DFT results

PBE run on Y₂Sc₃InAs₆ (Cm) finished: calculated energy band gap = 0.00 eV
HSE06@PBE run on griceite (LiF), +0.8% [001] uniaxial strain finished: calculated energy band gap = 11.42 eV [experimental value: unstrained LiF (NaCl structure, Fm-3m): band gap 13.6 eV]
PBEsol run on TaMoN₂ (P3m1), +0.5% [0001] uniaxial strain finished: calculated energy band gap = 0.00 eV
LDA run on SrBiS₂F (P4/nmm) (remark: doubtful: the k-points may have missed a band edge, or a crossing of bands) finished: calculated energy band gap = 0.77 eV [experimental value: band gap 1.07 eV (tetragonal layered, powder, optical absorption)]
HSE06@PBE run on InAlS3 (R-3c) finished: calculated energy band gap = 2.01 eV
PBE run on anatase-type ZrO₂ (I4₁/amd), -1.5% equibiaxial strain in (001) finished: calculated energy band gap = 4.11 eV [experimental value: unstrained ZrO2 (phase not stated): band gap 5.8 eV]
rev-vdW-DF2 run on MnTiSe₂Br₂ (Pmm2) finished: calculated energy band gap = 0.00 eV
HSE06 run on MgAl₂H₈, freestanding sheet, biaxial in-plane strain ε = +0.5% finished: calculated energy band gap = 5.95 eV